Cd2Hg3ZnTe6 in Cm, (010)-oriented surface, 13.5 Å slab / DFT (LDA) / ionization energy: 5.19 eV
In5Sb4Bi in R3m, (11-20)-oriented surface, 9.3 Å slab / DFT-PBEsol / surface energy: 0.39 J/m²
B1 LiCl, neutral hydrogen at an interstitial site (H_{i}), periodic cell with 32 atoms / DFT-PBEsol / largest shift of a host atom: 0.145 Å
orthorhombic GeS in Pnma, sheet, 2 layers / DFT (r2SCAN) / electron affinity: 3.44 eV; vs lab value: GeS (Pnma): electron affinity 4.11 eV (photoemission ionisation energy minus band gap)
VSiC2 in R3m / DFT (LDA) / density of states within about 0.2 eV of the Fermi level: 0.532 states/eV per atom / mean Fermi velocity: 2.590 10⁵ m/s
NaCl-type SnSb, (110)-oriented surface, 8.6 Å slab / DFT-PBEsol / surface energy: 0.46 J/m²
1T-TiTe2 in P-3m1, sheet, 5 layers / r2SCAN+D3(BJ) / density of states within about 0.2 eV of the Fermi level: 0.412 states/eV per atom
MnFe2Al in Immm, substitutional gallium impurity at the aluminum site (Ga_{Al}), biaxial ε∥ = +0.75% in (100) ({110} in cubic indices), 1/8 substitution / DFT-PBEsol / lattice constant a: 3.945 Å / lattice constant b: 3.990 Å / lattice constant c: 5.628 Å / mean distance from the doped site to its 8 nearest neighbours: 2.435 Å / change in volume per atom: 0.021 %
BaFeF4 in Cmc21, Ni substituting for Fe, 1 in 4 / DFT-PBE / substitution energy: 0.47 eV
MgZn2O3 in Cm, neutral zinc vacancy (V_{Zn}) (site 1 of 4), supercell size: 36 atoms, reference: pure elements / DFT-PBEsol / formation energy: 5.66 eV
HfZrS4 in C2/m, sheet, 1 layer / PBE0@PBE / electron affinity: 4.46 eV
defect chalcopyrite ZnGa2S4, neutral zinc vacancy (V_{Zn}), supercell size: 35 atoms, reference: pure elements / LAK (remark: doubtful: it includes the strain energy of another functional's geometry) / formation energy: 4.64 eV
PdNiIn3 in P3m1, (11-20)-oriented surface, 4.4 Å slab / DFT-PBEsol (remark: doubtful) / density of states within about 0.2 eV of the Fermi level: 0.689 states/eV per atom
CdHgSSe in R3m, neutral mercury-on-cadmium antisite (Hg_{Cd}), supercell size: 28 atoms, reference: pure elements / DFT-PBEsol / formation energy: 0.77 eV
ZrSnS4 in P2/m, two-dimensional crystal, number of layers: 1 / DFT (LDA) (remark: doubtful: it includes the strain energy of another functional's geometry) / formation energy: -0.99 eV per atom
KYF4 in R-3m, (11-20)-oriented surface, 8.1 Å slab / DFT-PBE / mean distance to the nearest neighbour: 2.263 Å / distance between the film's outermost nuclei: 6.453 Å / shortest distance between two atoms: 2.127 Å
NiCuAl3 in P3m1 / MACE-MPA-0 (machine-learned potential) / shear modulus (Hill average): 77.49 GPa / Young's modulus (Hill average): 194.0 GPa / elastic constant C11: 225.3 GPa / elastic constant C12: 82.71 GPa / elastic constant C13: 67.87 GPa / elastic constant C33: 288.3 GPa
FeCo2Ni in I-4m2 / DFT-PBE / density of states within about 0.4 eV of the Fermi level: 0.957 states/eV per atom / spin polarisation near the Fermi level: -44.25 % / largest spin moment on one atom: 2.576 μB
CdHgZnTe3 in Imm2 / RPBE / theoretical smallest direct gap: 0.628 eV
TaTiSi2 in R-3m / DFT-PBEsol / density of states within about 0.4 eV of the Fermi level: 0.551 states/eV per atom
CuPt-ordered In0.5Ga0.5P, (11-20)-oriented surface, 8.0 Å slab / rSCAN / theoretical smallest direct gap: 1.904 eV; vs lab value: bulk In0.5Ga0.5P (CuPt-ordered, R3m): band gap 1.8 eV (298 K, spontaneously ordered sample, approximate value)
tetragonal γ-LiAlO2 / DFT-PBEsol / theoretical smallest direct gap: 4.626 eV
Ba2LaCu2TaO8 in P4/mmm, neutral copper vacancy (V_{Cu}), supercell size: 28 atoms, reference: pure elements / DFT-PBE (remark: doubtful: it includes the strain energy of another functional's geometry) / formation energy: 1.50 eV
MgCdS2 in P3m1, (11-20) surface, 6.1 Å film / DFT (r2SCAN) / electron affinity: 3.38 eV
CsCl-type FeRh, (110)-oriented surface, 8.4 Å slab / DFT-PBEsol / surface energy: 2.23 J/m²
ordered Sc0.5In0.5N in P4/mmm, (110)-oriented surface, 9.2 Å slab / DFT (LDA) / work function: 4.31 eV
RuNbO4 in Cmmm, substitutional nitrogen impurity at the oxygen site (N_{O}) (next to 2 Nb and 1 Ru), 1 of 16 replaced / DFT-PBEsol / substitution energy: 2.67 eV
WMoO6 in Pm / DFT (r2SCAN) (remark: doubtful: it includes the strain energy of another functional's geometry) / formation energy: -2.14 eV per atom
MoGeSi in I4mm, (110)-oriented surface, 11.6 Å slab / PET-OMat-S (machine-learned potential) / surface energy: 1.67 J/m²
HfTiNb2O8 in Cm / DFT-PBE (remark: doubtful) / density of states within about 0.4 eV of the Fermi level: 0.212 states/eV per atom
Nb2WVO8 in Cmm2 / DFT (r2SCAN) (remark: not the ground state) / density of states within about 0.4 eV of the Fermi level: 0.251 states/eV per atom / spin polarisation near the Fermi level: 27.10 % / largest spin moment on one atom: 1.482 μB
Ni2AlBi in Pmn21 / DFT (LDA) / volume: 15.0 Å³ per atom